Computed values

We ran PBE0@PBE on BaMgSeTe (space group R3m) and found that its calculated energy gap is 3.10 eV. When CuMgP (space group Pnma) (+2% biaxial strain in (100), no Poisson relaxation) is calculated with DFT (PBEsol) (remark: doubtful: the gap is so narrow that the bands may be crossed or inverted), the calculated energy gap is 0.06 eV. Measurements on Zn2MgO3 (alloy, P63mc) find a band gap of 3.99 eV (film, optical transmission). We ran mBJ on Zn2MgO3 (space group P3m1) and found that its calculated energy gap is 2.88 eV. We ran mBJ on Al2AsP (space group R3m) (+1% biaxial strain in the (11-20) plane) and found that its calculated energy gap is 1.97 eV. When Ni3IrSi8 (space group P4/mmm) is calculated with PW91, the calculated energy gap is 0.00 eV. We ran DFT-LDA on Ni3PdGe2Si2 (space group Pm) ((010) plane strained biaxially by -0.75%) and found that its calculated energy gap is 0.00 eV. We ran HSE06@PBE on Na3HF2 (space group C2/m) (+0.8% axial strain in the [100] direction) and found that its calculated energy gap is 5.33 eV. We ran GW (G0W0 from PBEsol) on ordered Mg0.75Zn0.25O (space group Pm-3m) and found that its calculated energy gap is 4.49 eV. We ran PBE0@PBE on AgCsO (space group Cmcm) (in the CsAuO lattice) and found that its calculated energy gap is 3.60 eV. When AgFe (space group P4/mmm) is calculated with DFT (PBE), the calculated energy gap is 0.00 eV. When Zr2N2O (space group I4/mmm) is calculated with PBE0, the calculated energy gap is 3.42 eV. Measurements on unstrained SnO (P4/nmm) find a band gap of 0.7 eV. When SnO (space group Pmn21) (-1% biaxial strain in the (010) plane) is calculated with rVV10, the calculated energy gap is 1.40 eV. We ran r2SCAN meta-GGA on Hf2Ti3C2N3 (space group Imm2) ((001) plane strained biaxially by +2%) and found that its calculated energy gap is 0.00 eV. When TiKAsCl2 (space group P-6m2) is calculated with r2SCAN meta-GGA (remark: doubtful: the gap is so narrow that the bands may be crossed or inverted), the calculated energy gap is 0.07 eV. In experiments on SiO2 (P3121), the band gap is 9.0 eV (quartz, approximate). We ran HSEsol on α-quartz SiO2 (space group P3121) and found that its calculated energy gap is 7.44 eV. When AlZr3C2 (space group P6_3/mmc) (in the Ti3AlC2 lattice) is calculated with DFT (PBEsol), the calculated energy gap is 0.00 eV.